Computed values

YMn2GeSi (I4mm) was studied in rMS-RPBEl, where its V/N equals 16 Å³ per atom. Within r2SCAN+D3(BJ), H2AlBr5 (P1) is found to have a V/N of 27 Å³ per atom. La<sub>6</sub>Te<sub>4</sub>SO (C2/m) (under 8 GPa pressure) was studied in MS-PBEl, where its V/N equals 26 Å³ per atom. TaNbC (P31m) was studied in optB86b-vdW, where its V/N equals 14 Å³ per atom. ordered Sr<sub>0.75</sub>Ba<sub>0.25</sub>O (Pm-3m) was studied in r²SCAN, where its V/N equals 18 Å³ per atom. Within PET-MAD-S 1.6 (machine-learned potential), SiGe7 (P3m1) is found to have a V/N of 23 Å³ per atom. CsBeBr3 (Cmc21) was studied in GGA-PBEsol, where its V/N equals 33 Å³ per atom. Within optB88-vdW, ordered In<sub>0.75</sub>Ga<sub>0.25</sub>P (Amm2) is found to have a V/N of 26 Å³ per atom. Within HSE, CoNiAgIr (Pmm2) (-0.5% uniaxial strain along [010]) is found to have a V/N of 14 Å³ per atom. Within GFN1-xTB (tight binding), TaTi4C5 (I4/m) is found to have a V/N of 9 Å³ per atom. rubidium potassium indium fluoride (RbKInF<sub>5</sub>) (Pmmm) was studied in PET-MAD-S 1.6 (machine-learned potential), where its V/N equals 20 Å³ per atom. TaAgAl (Imma) was studied in MACE-MPA-0 (machine-learned potential), where its V/N equals 16 Å³ per atom. Pb<sub>2</sub>CGe (P6<sub>3</sub>mc) was studied in GGA-PBEsol, where its V/N equals 25 Å³ per atom. Within PET-OMat-S (machine-learned potential), VCl3 (R-3c) is found to have a V/N of 22 Å³ per atom. Measurements on VCl3 (R-3) find a volume of 22.62 Å³/atom (diffraction). Within PBEsol+D3(BJ), MgLiCuSnSe<sub>4</sub> (I-4) is found to have a V/N of 23 Å³ per atom. intermetallic WRuIr<sub>2</sub> (P4/mmm) was studied in DFT-LDA, where its V/N equals 14 Å³ per atom. Sb<sub>2</sub>CrO<sub>2</sub>Se<sub>3</sub> (I4/mmm) was studied in SevenNet-0 (machine-learned potential), where its V/N equals 18 Å³ per atom. ordered In<sub>0.4</sub>Ga<sub>0.4</sub>Al<sub>0.2</sub>As (Imm2) was studied in r2SCAN+D3(BJ), where its V/N equals 25 Å³ per atom. Within r²SCAN, Hf2CGe (R3m) is found to have a V/N of 16 Å³ per atom. Within PET-OMAD-S+D3(BJ) (machine-learned potential), rubidium magnesium silver telluride (RbMgAgTe<sub>2</sub>) (I-4m2) is found to have a V/N of 28 Å³ per atom. Al5PSb4 (R3m) (at 3 GPa) was studied in vdW-DF2, where its V/N equals 28 Å³ per atom. SrCaMgN<sub>6</sub>C<sub>6</sub>O<sub>6</sub> (R3) was studied in r²SCAN, where its V/N equals 10 Å³ per atom. sodium hafnium tungsten oxide (Na<sub>2</sub>HfWO<sub>6</sub>) (R-3) was studied in HSE, where its V/N equals 12 Å³ per atom. Within BLYP, L21 TaNi<sub>2</sub>Al is found to have a V/N of 14 Å³ per atom.